When the (11-20) surface plane of ordered Ga0.6Al0.4P (R3m) (7.8 Å thin film) is calculated with PBE, the mean NN distance is 2.353 angstrom, the extent of the slab's atomic coordinates along the surface normal is 6.275 angstrom and the closest atom–atom distance is 2.340 angstrom. When the (110) surface plane of HfMoN2O2 (C2/m) (11.2 Å thin film) is calculated with PBE0@PBE, the electron affinity (EA) is 3.63 eV. We ran PBEsol on the (001) surface plane of MoOSe (P213) (11.1 Å thin film) (remark: doubtful: the cells may differ in a second way, such as a distortion that only some of them made, so their differences needn't come from the stated change) and found that its density of electronic states g(E) within roughly 0.2 eV on either side of the Fermi level is 0.395 states/eV per atom. When the (11-20) surface plane of Hf2NP (R-3m) (3.4 Å thin film) is calculated with PET-OMat-S (machine-learned potential), the surface energy is 1.26 J/m2. We ran LDA on a neutral Rb-on-K antisite in RbKBrI (R3m) (28-atom cell, from the pure elements) and found that its E_f is 0.00 eV. We ran RPBE on the (110) surface plane of CaAl2C2 (P2/m) (5.0 Å thin film) and found that its VBM depth below vacuum is 2.78 eV. Experimentally, the (110) surface of GaSb (F-43m) has an ionisation energy of 4.91 eV ((110) face). When the (110) surface plane of zinc-blende GaSb (11.0 Å thin film) is calculated with PW91, the VBM depth below vacuum is 4.42 eV. When a sheet of BiTeCl (P63mc) (1 layer) is calculated with HSEsol (remark: doubtful), the VBM depth below vacuum is 7.41 eV. When ZnSiAsSb (R3m) is calculated with PBEsol, the density of electronic states g(E) within roughly 0.2 eV on either side of the Fermi level is 0.059 states/eV per atom. In experiments on SnS (Pnma), the electron affinity is 3.65 eV (single crystal, 300 K, XPS and IPES). When a sheet of alpha-SnS (Pnma) (3 layers) is calculated with rev-vdW-DF2, the electron affinity (EA) is 3.61 eV. When Al1.5Ga0.5O3 (alloy, R-3c) is measured, the band gap is 7.88 eV (film, XPS energy-loss onset). When neutral V_O (site 5 of 6) in ordered Al1.5Ga0.5O3 (Cm) (40-atom simulation cell) is calculated with PBE0@PBE, the calculated maximum bandgap in the neighbourhood of the Fermi energy is 4.302 eV and the calculated energy separation between the highest filled and lowest empty states is 4.302 eV. We ran GFN1-xTB (tight binding) on P_S (site 2 of 3) in ordered ZrS1.5Se0.5 (P3m1) (sublattice concentration 1/12) (remark: doubtful: it relaxed to a cell whose proportions differ from the given one's by over 8%) and found that its density of electronic states g(E) within roughly 0.4 eV on either side of the Fermi level is 0.568 states/eV per atom. In experiments on Si (Fd-3m), the band gap is 1.12 eV (cubic, 298 K). When Si-I is calculated with HSE06, the calculated energy gap is 1.19 eV. We ran PBE on a sheet of V2ClF2Br3 and found that its maximum local spin moment is 1.573 μ_B. When the (110) surface of TaNb3 (Fm-3m) (9.4 Å film) is calculated with PBE, the work function Φ is 4.58 eV. When BiSbTe3 (P21/m) is calculated with PBE+D3 (remark: doubtful: the gap is so narrow that the bands may be crossed or inverted), the calculated min. direct gap is 0.088 eV. When neutral Li_In in LiIn (Pm-3m) (32-atom host supercell, In-rich regime) is calculated with PBE, the E_f is 0.71 eV. We ran PBEsol on TaNbW2Te8 (Pm) and found that its average distance between Nb and its 8 nearest neighbours is 2.821 angstrom and its average distance between Ta and its 8 nearest neighbours is 2.823 angstrom. When the (11-20) surface plane of ordered In0.6Al0.4As0.2Sb0.8 (R3m) (6.7 Å thin film) is calculated with PBEsol, the surface energy is 0.49 J/m2. When a sheet of ordered GaSe0.5S0.5 is calculated with LDA (remark: doubtful), the electron affinity (EA) is 3.63 eV. We ran MACE-MPA-0 (machine-learned potential) on Ta2NbGe6 (C222) and found that its Hill shear modulus is 116.3 GPa, its E_Hill is 288.5 GPa, its Poisson's ratio (Voigt–Reuss–Hill average) is 0.240, its longitudinal sound velocity v_l (polycrystalline) is 5.796 km s⁻¹, its isotropic aggregate V_S is 3.390 km s⁻¹ and its Debye temperature from elastic constants is 442.0 K. We ran LDA on ordered Mg0.5Zn0.5Ge0.5Si0.5N2 (P1) (remark: doubtful: the cell isn't fully relaxed) and found that its hole effective mass (harmonic mean over directions) is 1.273 m_0 and its mixing energy relative to Zn2GeSiN4 and Mg2GeSiN4 in the P21 structure is -3.338 meV per atom. When neutral V_Si in ordered Sn0.25Si0.25Ge0.5 (P-4m2) (32-atom simulation cell, with respect to the elemental phases) is calculated with SevenNet-0 (machine-learned potential), the E_f is 1.06 eV. When ordered Si0.375Ge0.625 (P-43m) is calculated with HSE06, the calculated energy gap is 0.99 eV.